| Compound | Symmetry | Case | Theory | Remark | Result | measured |
|---|---|---|---|---|---|---|
| CaMg2F6 | Pnma | - | HSE06 | - | calculated band gap E$_{g}$ 9.52 eV | - |
| alpha-pentatantalum trisilicide | - | - | r²SCAN | - | E$_{form}$ -0.62 eV atom⁻¹ | formation enthalpy -335.4 kJ/mol |
| P2O5 | Fdd2 | - | r²SCAN | - | volume 12.7 Å³ per atom | volume 12.45 Å³/atom (diffraction) |
| O12 Pb1 Rb4 U3 | Im$\bar{3}$m | - | r²SCAN | - | volumetric mass density 7.12 g cm⁻³; formation energy ΔE$_{cp}$ relative to the most competing phases -7 meV atom⁻¹; cohesive energy of the solid 5.63 eV atom⁻¹ | - |
| PdPS | C2/c | - | r²SCAN+rVV10 | - | volume 18.1 Å³ per atom | - |
| Ca1 Ge1 Pt1 Y1 | Amm2 | - | r²SCAN | - | volumetric mass density 7.09 g cm⁻³; formation energy ΔE$_{cp}$ relative to the most competing phases 103 meV atom⁻¹; cohesive energy of the solid 4.91 eV atom⁻¹; density of states at the Fermi energy 0.52 per eV per atom | - |
| caesium hexafluoroplatinate(IV) | P$\bar{3}$m1 | - | r²SCAN | - | net spin moment 0.00 μB/atom | - |
| Ba1 Cu1 N1 | P4$_{2}$/mmc | - | r²SCAN | - | net spin moment 0.00 μB/atom | - |
| Ba1 Ir2 P2 | I4/mmm | - | PBE | - | volume 20.2 Å³ per atom | volume 19.58 Å³/atom (diffraction) |
| Ba2AlNbO6 | Fm-3m | - | HSE06 | - | calculated minimum vertical gap between the valence and conduction bands 4.48 eV | - |
| TmAlO3 | P63/mmc | - | r²SCAN | 4f levels left out | calculated band gap E$_{g}$ 4.45 eV | - |
| Mg2Cd2Se3Te on In2PAs at −0.6% strain, cation first, with As–Be pairs | - | - | VASP (PBE) | positive if it keeps its carrier in the second material | valence band offset 0.929 eV; ΔE$_{c}$ 0.127 eV | - |
| Ag1 Ba2 Pt1 | P2$_{1}$/m | - | r²SCAN | - | net spin moment 0.00 μB/atom | - |
| C40 vanadium disilicide | P6$_{2}$22 | - | r²SCAN | - | E$_{form}$ -0.47 eV atom⁻¹ | formation enthalpy -125.52 kJ/mol (298 K) |
| Bi1 Ca1 Cl1 O2 | P2$_{1}$/m | - | r²SCAN+rVV10 | - | volumetric mass density 5.42 g cm⁻³; formation energy ΔE$_{cp}$ relative to the most competing phases -57 meV atom⁻¹; cohesive energy of the solid 4.64 eV atom⁻¹ | - |
| Cs1 Li1 O1 | P4/nmm | - | DD-r²SCANH with spin-orbit coupling | - | calculated band gap E$_{g}$ 4.99 eV | - |
| Ir2 Zr1 | I4$_{1}$/amd | - | r²SCAN | - | net spin moment 0.00 μB/atom | - |
| Cd2 S4 Sn1 | I$\bar{4}$ | (001) surface | r²SCAN+rVV10 | - | semilocal ionisation potential IP = E$_{vac}$ − E$_{V}$ 6.12 eV; semilocal electron affinity χ = E$_{vac}$ − E$_{C}$ 4.28 eV | - |
| beryllium telluride | F$\bar{4}$3m | - | HSE06 | - | calculated band gap E$_{g}$ 2.69 eV | band gap 2.7 eV (zincblende) |
| Cu7 S8 Zn4 | Cm | - | r²SCAN | - | volume 17.3 Å³ per atom | - |
| SrGa2O4 | P21/m | - | r²SCAN | - | volume 12.6 Å³ per atom | SrGa2O4 (P21/c): volume 14.42 Å³/atom (diffraction) |
| HCC–Si(NH)–S–Si–Cl surface dimer under −1% strain | - | - | VASP (PBE, half hole) | - | Si 2p core-level shift of the right atom 1.22 eV | - |
| 3C-GaN voltage-blocking layer 10 µm thick with a dopant concentration of 8·10¹⁵ cm⁻³ | - | - | VASP (mBJ) | - | impact ionisation threshold for holes 4.04 eV | - |
| Co1 Mn1 O6 Sb1 | C2 | - | r²SCAN+U | - | maximum local magnetic moment 3.05 Bohr magnetons; spontaneous magnetization 0.00 T; energetic preference for ferromagnetism over the lowest-lying alternative ordering -30.5 meV per magnetic atom | - |